Computed values

FeZrCl6 (P-31c) by r2SCAN+rVV10 -> E_exf per unit area 12.2 meV Å⁻²
Ca2Sn3O8 (C2/m) by G0W0 with the Bethe-Salpeter equation (from r2SCAN) (remark: estimated for the indirect exciton, with the direct one at 4.85 eV) -> calculated E_g^opt (G0W0+BSE) 4.55 eV
tellurobismuthite (Bi2Te3), no spin by r2SCAN+D4 -> volume per atom 35 A^3/atom [measured: Bi2Te3 (R-3m): volume 33.87 Å³/atom (diffraction)]
Zn2FeGaTi2(PO4)6 (R3) by r2SCAN+U (remark: the magnetic order is undecided) -> magnetization M 0.1 μ_B/atom
Heusler Ni2NbGa (Fm-3m), (331) surface, no spin by DFT (PBEsol) -> work function 4.7 eV
MoGe63 (P-43m) by DFT (r2SCAN) -> bulk modulus B 71 GPa
CaGa2O(BO3)2 (R32) by a hybrid's calculation of manganese's light (HSE06 ΔSCF on r2SCAN+U's structure, scaled to measurement) -> E_em(Mn²⁺) 2.174 eV
MgBe2Te3 (Cc) by r2SCAN+rVV10 -> elongation of the Wulff polyhedron 1.05, surface area fraction of the dominant form on the equilibrium crystal shape 34 %, sphericity of the Wulff shape 0.904
Cr3MnAl2 (P4mm) by DFT (r2SCAN) -> magnetization M 0.1 μ_B/atom
ZnIn2SnAs4 (I-42m) by r2SCAN+rVV10 -> modulus of rigidity 32 GPa, Young modulus 81 GPa
inverse spinel MgGa2O4 (Imma), C_i center by DFT (r2SCAN) -> C–host binding energy for a single guest atom -5.86 eV, lattice volume expansion due to a single carbon interstitial 12.5 Å^3, net cell magnetic moment change ΔM for one added C atom 0.00 Bohr magnetons
Hf4BN2 (R-3m) by DFT (r2SCAN) -> crystallographic density D_x 13.02 g/cc, decomposition energy ΔE_d (compound minus competing phases) 24 meV/atom, cohesive energy E_c 7.25 eV per atom, D(E_F) 0.41 per eV per atom